First-principles data

PW91 gives cubic KAgO [F-43m, No. 216] (remark: without LO-TO splitting) a top zone-centre optical mode of 229 cm-1. LDA predicts that orthorhombic MoGeO4 [Cmmm, No. 65] (remark: without LO-TO splitting) has a top zone-centre optical mode of 792 cm-1. SevenNet-0 (machine-learned potential) gives tetragonal RuFeAl2 [P4/mmm, No. 123] an enthalpy of formation of -0.54 eV/atom. PBE gives Fe3Rh3AsP2 [Pm] (+1.5% uniaxial strain along [010]) a volume per atom of 13.1 Å^3/atom. rev-vdW-DF2 gives As3Al3N4Sb2 [P3m1] a density of electronic states g(E) within roughly 0.4 eV on either side of the Fermi level of 0.375 states/eV per atom. PBEsol gives tetragonal Na2TaNbO6 [P4/mmm, No. 123] (remark: doubtful) an electron effective mass of 0.40 mₑ. Measurements on unstrained CaSnO3 (perovskite, Pnma) find a static permittivity of 14 (ceramic, 293 K, at 1 MHz). PBEsol predicts that CaSnO3 [R-3] (-0.5% uniaxial strain along [0001]) has a static dielectric constant κ of 10.7. PBE+D3(BJ) predicts that Mo3ReS8 [Imm2] (+1.5% uniaxial strain along [100]) has a lattice parameter a of 3.180 Å, a lattice parameter b of 24.01 Å, a c of 5.435 Å, a theoretical density of 5.846 g cm⁻³, an average nearest-neighbor distance of 2.391 Å and a minimum distance from Mo to its nearest neighbors of 2.396 Å. LDA predicts that tetragonal ordered Cs0.5Rb0.5F [P4/mmm, No. 123] has an electron effective mass of 0.44 mₑ. r²SCAN+D3(BJ) gives trigonal Sn2HfS6 [P-3m1, No. 164] (-3% biaxial strain in the (0001) plane) a lattice strain perpendicular to the (0001) planes of 1.732 %. SCAN gives monoclinic Zr2NbHfSi4 [Pm, No. 6] a volume per atom of 16.8 Å^3/atom. PBEsol predicts that titanium dioxide(B) [C2/m, No. 12] (+0.75% biaxial strain in the (100) plane) has a longest Ti bond length in the first coordination shell of 2.132 Å and a lattice strain perpendicular to the (100) planes of -0.762 %. r²SCAN+rVV10 gives TaHf3Se2Te6 [P3m1] (remark: doubtful: it includes the strain energy of another functional's geometry) an enthalpy of formation of -0.81 eV/atom. MACE-MPA-0 (machine-learned potential) predicts that cubic Ba2ZnSeO6 [Fm-3m, No. 225] (on the lattice of Ba2ZnTeO6) has a min. optical phonon freq. at Γ (imag. as negative) of -33.11 cm-1. PBEsol predicts that hexagonal Ta5P6 [P63/mcm, No. 193] (+2.25% biaxial strain in the (10-10) plane, other dimensions held) has a density of electronic states g(E) within roughly 0.4 eV on either side of the Fermi level of 0.432 states/eV per atom, a total energy per atom referenced to zero strain of 15.68 meV per atom and a mean in-plane stress σ_∥ (positive = tensile) of 6.626 GPa. PET-OMat-S (machine-learned potential) predicts that monoclinic CsBaSb4 [Pm, No. 6] (+0.5% biaxial strain in the (100) plane) has a volume per atom of 41.6 Å^3/atom. rSCAN gives cubic LiAg2Al [Fm-3m, No. 225] a density of electronic states g(E) within roughly 0.2 eV on either side of the Fermi level of 0.260 states/eV per atom and an avg. Fermi velocity v_F of 12.71 10⁵ m/s. rSCAN gives monoclinic ZrTi6PtSi8 [Pm, No. 6] a theoretical band gap of 0.00 eV. PET-OMAD-S (machine-learned potential) predicts that trigonal TaSiC2 [P3m1, No. 156] (-1% biaxial strain in the (0001) plane) has a volume per atom of 12.0 Å^3/atom. Experimentally, unstrained Ta2O5 (Amm2) has a band gap of 4.0 eV (powder, diffuse reflectance). GLLB-SC predicts that orthorhombic tantalum pentoxide [Cmmm, No. 65] (-1% biaxial strain in the (100) plane) has a theoretical minimum direct band gap of 5.027 eV. PBEsol gives rhombohedral Pb2SnTiO6 [R3m, No. 160] an enthalpy of formation of -1.95 eV/atom. PBEsol predicts that hexagonal NaLi2CuS2 [P-6m2, No. 187] has a theoretical density of 3.007 g cm⁻³, an average nearest-neighbor distance of 2.553 Å, a lattice parameter a of 4.191 Å, a c of 5.973 Å and an average nearest-neighbor distance at the 3-coordinate Na site of 2.420 Å. vdW-DF-C09 gives rhombohedral Li2SbNbO6 [R-3, No. 148] an enthalpy of formation of -2.26 eV/atom. r2SCAN predicts that monoclinic Y2ScInN4 [P2/m, No. 10] has a theoretical minimum direct band gap of 1.199 eV. PET-MAD-S 1.6 (machine-learned potential) predicts that monoclinic ordered Ta0.4Nb0.6As [C2/m, No. 12] (at 12 GPa) (remark: doubtful: the cells may differ in a second way, such as a distortion that only some of them made, so their differences needn't come from the stated change) has a volume per atom of 16.4 Å^3/atom. PET-MAD-S 1.6 (machine-learned potential) gives K3W4O12 [Im-3m] (+2% uniaxial strain along [001]) a total energy per atom referenced to zero strain of 5.542 meV per atom and a uniaxial normal stress (compression negative) of 6.981 GPa. r2SCAN predicts that Cs3Fe2F7 [I4/mmm] has a largest on-site spin moment of 3.680 μB. r²SCAN+D3(BJ) predicts that orthorhombic BeIBr [Ima2, No. 46] (-3.6% biaxial strain in the (001) plane) has a lattice parameter a of 5.551 Å, a lattice parameter b of 5.735 Å, a c of 11.22 Å, a theoretical density of 4.015 g cm⁻³, an average nearest-neighbor distance of 2.256 Å and a minimum distance from I to its nearest neighbors of 2.405 Å. MACE-MPA-0+D3(BJ) (machine-learned potential) predicts that orthorhombic ordered AlP0.25Sb0.75 [Pmm2, No. 25] (-1% biaxial strain in the (001) plane) has a min. optical phonon freq. at Γ (imag. as negative) of 61.75 cm-1. revTPSS predicts that rhombohedral InGaPSb [R3m, No. 160] (+6.75% shear strain between [0001] and [1-100]) has a density of electronic states g(E) within roughly 0.2 eV on either side of the Fermi level of 0.152 states/eV per atom and an avg. Fermi velocity v_F of 3.632 10⁵ m/s. Measurements on AlNi (Pm-3m) find a volume of 11.96 Å³/atom (diffraction). PET-MAD-S 1.6 (machine-learned potential) predicts that CsCl-type AlNi has a volume per atom of 11.7 Å^3/atom. AM05 predicts that InSbSe2 [P3m1] has a hole effective mass (harmonic mean over directions) of 0.388 mₑ.